Calculated properties

Crystal & Symmetry & Theory & Atomic volume [Å³ per atom] & expt. \\
\hline
Sn$_{16}$Zn$_{15}$PbO$_{48}$ & R3, no. 146 & r2SCANh & 11.3 & - \\
In8V7O28(PO4) & Cmm2 & r2SCANh & 13.3 & - \\
ScGeAsO$_6$ & P312, no. 149 & r2SCAN+rVV10 & 10.2 & - \\
AgBa$_2$O$_3$ & Cmcm, no. 63 & r²SCAN & 18.2 & - \\
TiO & P-62m & r2SCAN+U & 10.5 & TiO (Fm-3m): volume = 9.89 Å³/atom (diffraction) \\
Li$_2$Cs$_2$SiO$_4$ & P$\bar{1}$, no. 2 & r²SCAN & 16.0 & - \\
TaMnCo2Sb2 & P-4m2 & r²SCAN & 17.1 & - \\
AlIn$_3$O$_6$ & R3, no. 146 & r²SCAN & 11.5 & - \\
NaBaB3O6 & C2221 & r²SCAN & 13.2 & - \\
TaAcO$_4$ & I4$_1$/a, no. 88 & r²SCAN & 15.3 & - \\
VBiCa$_2$O$_6$ & Cmc2$_1$, no. 36 & r²SCAN & 14.7 & - \\
CdCu$_2$Rh$_2$Mg$_3$Sb$_4$ & P$\bar{4}$m2, no. 115 & r2SCAN+rVV10 & 19.8 & - \\
Bi$_2$Si$_2$O$_7$ & Aea2, no. 41 & r²SCAN & 14.4 & - \\
BeCaCs$_2$Cl$_6$ & Fm$\bar{3}$m, no. 225 & r²SCAN & 26.2 & - \\
MoTeSe & R3m, no. 160 & rev-vdW-DF2 & 22.8 & - \\
Al$_4$Cd$_4$LiNa$_3$P$_8$ & P1, no. 1 & r²SCAN & 20.9 & - \\
Ti$_8$C$_2$N$_5$ & P4$_1$2$_1$2, no. 92 & r²SCAN & 10.3 & - \\
AlCu & Pm$\bar{3}$m, no. 221 & r²SCAN & 12.9 & AlCu (C2/m): volume = 14.03 Å³/atom (diffraction) \\
Ni$_2$Y & P6/mmm, no. 191 & LDA & 16.0 & Ni2Y (Fd-3m): volume = 15.43 Å³/atom (diffraction) \\
HfTeCl$_3$ & P2/c, no. 13 & r²SCAN & 31.3 & - \\
WTi$_2$Zr$_2$C$_5$ & C2/m, no. 12 & r²SCAN & 11.3 & - \\
SnPt$_2$Tb & P6$_3$/mmc, no. 194 & r²SCAN & 20.2 & - \\
CuTi11O24 & C222 & r2SCAN+U & 11.4 & - \\
GaMg$_3$AgTe$_5$ & C222$_1$, no. 20 & r2SCAN+rVV10 & 32.1 & - \\